Simulation summary

| Formula | Space group | Case | Theory | Remark | Result | expt. |
|---|---|---|---|---|---|---|
| YNbO4 | No. 14 | - | HSE06@PBE | - | calculated minimum direct band gap 4.122 eV | YNbO4 (C2/c): band gap 4.4 eV (transmittance) |
| PbSnAs2 | R3m | -1.6% biaxial strain in the (0001) plane | PBE+D3(BJ) | - | out-of-plane strain normal to (0001) 0.898 % | - |
| TiTa2Al9 | No. 69 | ε_biax = +0.5% in the (001) plane | r²SCAN | - | calculated band gap 0.00 eV | - |
| WS2 | No. 194 | - | GW (G₀W₀@PBE) | - | calculated band gap 1.35 eV | band gap 1.35 eV (indirect, bulk) |
| Ti4MoN5 | No. 166 | -1.5% [0001] uniaxial strain | PBEsol | - | V/N 9.4 Å³/atom | - |
| Sr2NiCoO6 | No. 123 | - | PBE | - | net spin moment 0.40 μB/atom | - |
| ZrGeC2 | No. 186 | at 6 GPa | HSE06 | - | calculated minimum direct band gap 1.756 eV | - |
| Si3C2Ge | Pmm2 | +0.8% biaxial strain in the (010) plane | PET-OMat-S (machine-learned potential) | - | V/N 13.6 Å³/atom | - |
| Ga4Al4N7P | Cm | +2.4% biaxial strain in the (010) plane | PBEsol | - | longest Ga–X distance (X = first-shell neighbor) 2.212 Å; out-of-plane strain normal to (010) -1.400 % | - |
| Mg2HfTiO6 | No. 225 | - | MACE-MPA-0 (machine-learned potential) | without LO-TO splitting | top zone-centre optical mode 912 1/cm | - |
| MgZn3O4 | No. 8 | +2% [001] uniaxial strain | PBE | - | longest Mg–X distance (X = first-shell neighbor) 2.000 Å; average transverse strain -0.697 % | - |
| BaCoSO | No. 63 | NM calculation | PBEsol | - | D(E) averaged from about 0.4 eV below to about 0.4 eV above E_F 0.904 states/eV per atom | - |
| Tl3SbTe3 | R3m | - | PBE | - | calculated minimum direct band gap 0.675 eV | - |
| In2GaAlO6 | P-6m2 | -1.6% uniaxial strain along [0001] | LDA | - | conduction-band effective mass 0.22 mₑ | - |
| MnBi2Te4 | - | sheet, +0.8% biaxial strain in its plane | PBEsol | - | ionization potential (IP) 4.73 eV | - |
| HfS2 | - | ultrathin sheet, isotropic in-plane strain of -1.5% | r²SCAN | - | average nearest-neighbor distance 2.535 Å; thickness d from the bottommost to the topmost atom 2.918 Å; shortest center-to-vertex distance in the Hf coordination polyhedron 2.535 Å; longest Hf–X distance (X = first-shell neighbor) 2.535 Å | - |
| BaSnZr2O6 | No. 25 | - | r²SCAN | - | V/N 14.8 Å³/atom | - |
| Ruddlesden-Popper Sr2ZrO4 | I4/mmm | +1% uniaxial strain along [110] | r²SCAN | - | length of lattice vector a 4.136 Å; unit cell dimension c 12.76 Å; density 5.030 g cm⁻³; average nearest-neighbor distance 2.173 Å; shortest center-to-vertex distance in the Sr coordination polyhedron 2.399 Å; longest Sr–X distance (X = first-shell neighbor) 2.399 Å | - |
| YV2CoH6 | No. 38 | - | LDA | - | V/N 7.6 Å³/atom | - |
| Ga2AsSb | No. 26 | +2% [100] uniaxial strain | PBE+D3(BJ) | - | calculated band gap 0.00 eV | unstrained GaAs0.5Sb0.5 (alloy, F-43m): band gap 0.81 eV |
| SrMg2CO | No. 156 | ε_biax = -0.8% in the (10-10) plane | PBEsol | without LO-TO splitting | top zone-centre optical mode 507 1/cm | - |
| Bi2FeAlO6 | No. 146 | ε_biax = +1% in the (0001) plane | PBEsol | not the ground state | out-of-plane strain normal to (0001) -0.673 % | - |
| Al3NPAs | No. 156 | ε_biax = +2% in the (0001) plane | PBE | - | V/N 18.5 Å³/atom | - |
| Mg10GeBi | No. 5 | at 4.5 GPa | r²SCAN+D3(BJ) | - | D(E) averaged from about 0.4 eV below to about 0.4 eV above E_F 0.404 states/eV per atom | - |